Calculated properties

C14H16Ag2N6O8 (P-1), 2 GPa by HSE06+D3(BJ) => volume 9 Å³/atom [observed: C14H16Ag2N6O8 (P-1) at ambient pressure: volume = 9.93 Å³/atom (173 K, diffraction)]
Ag2HgSiSe3Te (Cm), biaxial ε_∥ = -0.75%, (010) plane by r2SCAN => volume 27 Å³/atom
Hg7S2Te5 (R3m) by Stillinger-Weber (force field) => volume 31 Å³/atom
OsHBr2Cl4 (C2/m), biaxial ε_∥ = -3%, (100) plane by rev-vdW-DF2 => volume 23 Å³/atom
TiMoCo6 (P-6m2), 8 GPa by r2SCAN => volume 11 Å³/atom
W2CoAg4Cu (P4/mmm) by SevenNet-0 (machine-learned potential) => volume 16 Å³/atom
Ta4VMn5 (P4/mmm) by HSE06 => volume 14 Å³/atom
tetragonal CHN (I4mm), at 0.5 GPa by rVV10 => volume 12 Å³/atom
Zr3VS3Se5 (P3m1) by rev-vdW-DF2 => volume 23 Å³/atom
HfZrTi2Pd2 (P4mm) by r2SCAN => volume 18 Å³/atom
Sr3SiN3 (R-3) by r2SCAN => volume 18 Å³/atom
C9H11ClN2O (P-1) by HSE06+D3 => volume 10 Å³/atom [observed: volume = 10.41 Å³/atom (293 K, diffraction)]
CaNiO2 (Pmmn), 2 GPa by r2SCAN => volume 11 Å³/atom
CO2 (P42/mnm), at 1 GPa by r2SCAN+D4 => volume 13 Å³/atom [observed: CO2 (Pa-3) at ambient pressure: volume = 14.82 Å³/atom (150 K, diffraction)]
MgCd3Se2Te2 (P3m1) by MS0 => volume 32 Å³/atom
CdZn4S3Te2 (Imm2) by optB88-vdW => volume 25 Å³/atom
Pd3CuSn2Sb6 (R-3) by MACE-MPA-0 (machine-learned potential) => volume 24 Å³/atom
Nb7W6O30 (P3) by PBEsol => volume 13 Å³/atom
monoclinic Ba2BiTaO6, +1% uniaxial deformation along [100] by rev-vdW-DF2 => volume 16 Å³/atom
Ti3V3MoCo (R-3) by MACE-MPA-0 (machine-learned potential) => volume 14 Å³/atom
GeMg4O5 (I4/mmm) by MACE-MPA-0 (machine-learned potential) => volume 11 Å³/atom
ZrTi2Si2 (P4/mbm) by PET-OMat-S (machine-learned potential) => volume 16 Å³/atom
CsAsH (C2/m) by HSE06 => volume 30 Å³/atom
Ba9Ge4O (I4/m), +0.5% uniaxial strain along [001] by r2SCAN => volume 36 Å³/atom
CaNi2As2 (P4/nmm), -3% biaxial strain in the (001) plane by PBEsol => volume 15 Å³/atom
BaCo3Ni2 (P6/mmm) by r2SCAN => volume 16 Å³/atom
USbBi (P4/nmm) by PBEsol => volume 27 Å³/atom
TiNbMo3Al3 (Pmm2) by PET-OMat-S (machine-learned potential) => volume 16 Å³/atom
CaIrIn2 (Cmcm) by r2SCAN => volume 22 Å³/atom
CaIn2Sb (P4/mmm), at 4.5 GPa by PET-OMat-S (machine-learned potential) => volume 25 Å³/atom
MgScBi (P4/nmm) by PET-OMat-S (machine-learned potential) => volume 26 Å³/atom
RbKLiP (P63mc) by PBEsol => volume 30 Å³/atom